First-principles data

SbBN$_{2}$ [P$\bar{6}$m2] by LDA => average volume per atom 12.1 A^3/atom
WNbCN [I$\bar{4}$m2] by PET-OMat-S (machine-learned potential) => average volume per atom 10.8 A^3/atom
β-LiAsSe$_{2}$ by PBE+D3 => average volume per atom 21.4 A^3/atom; vs lab value: volume = 21.74 Å³/atom (100 K, diffraction)
In$_{8}$P$_{5}$As$_{3}$ [Pm] by PBE => average volume per atom 27.6 A^3/atom
SnWO$_{5}$ [Cc] by PBEsol => average volume per atom 12.0 A^3/atom
MoIr [P-3m1] by PBEsol => average volume per atom 14.8 A^3/atom; vs lab value: MoIr (Pmma): volume = 14.64 Å³/atom (diffraction)
YFe$_{2}$B$_{2}$ [I4/mmm], -4.5% biaxial strain in the (100) plane by PBE => average volume per atom 11.4 A^3/atom
Sn$_{3}$Si$_{5}$C$_{4}$Ge$_{4}$ [P3m1], at 7.5 GPa by PBEsol => average volume per atom 16.4 A^3/atom
Hf$_{2}$SnSiO$_{8}$ [I$\bar{4}$m2], +2% biaxial strain in the (100) plane by PBE => average volume per atom 12.4 A^3/atom
IrCu$_{2}$Al$_{3}$ [Fmm2] by PBEsol => average volume per atom 13.6 A^3/atom
4H-Ge [P63/mmc] by LDA => average volume per atom 21.8 A^3/atom; vs lab value: Ge (Fd-3m): volume = 22.63 Å³/atom (diffraction)
Na$_{6}$BiAs [P4/mmm] by PBEsol => average volume per atom 24.9 A^3/atom
W$_{3}$MoS$_{3}$Se$_{5}$ [P3m1], -2% uniaxial strain along [11-20] by GFN1-xTB (tight binding) => average volume per atom 18.0 A^3/atom
β-CoAl, at 6 GPa by LDA => average volume per atom 10.6 A^3/atom
CoNi$_{2}$Cu [C2/m] by PET-OMat-S (machine-learned potential) => average volume per atom 11.0 A^3/atom
Si$_{4}$GeC$_{3}$ [P$\bar{4}$3m] by CHGNet 0.3.0 (machine-learned potential) => average volume per atom 12.7 A^3/atom
Ta$_{2}$Nb$_{2}$CN$_{3}$ [P3m1] by PET-OMat-S (machine-learned potential) => average volume per atom 10.9 A^3/atom
α-quartz GeO$_{2}$ [P3$_{1}$21] by PBEsol => average volume per atom 13.6 A^3/atom; vs lab value: volume = 13.53 Å³/atom (diffraction)
Si$_{8}$C$_{5}$Ge$_{3}$ [Pm], at 5 GPa by SevenNet-l3i5 (machine-learned potential) => average volume per atom 13.4 A^3/atom
TaW5N6 [Pm], -0.8% biaxial strain in the (001) plane by PBE => average volume per atom 10.4 A^3/atom
Au$_{6}$GaAlF$_{12}$ [R$\bar{3}$m] by PBEsol => average volume per atom 13.9 A^3/atom
HfZrTi$_{2}$O$_{8}$ [Pm], +1.5% uniaxial strain along [010] by PBEsol => average volume per atom 10.7 A^3/atom
HfPtS$_{4}$ [P2/m] by LDA => average volume per atom 18.9 A^3/atom
InB$_{2}$N$_{2}$Sb [P3m1] by r²SCAN+D3(BJ) => average volume per atom 12.0 A^3/atom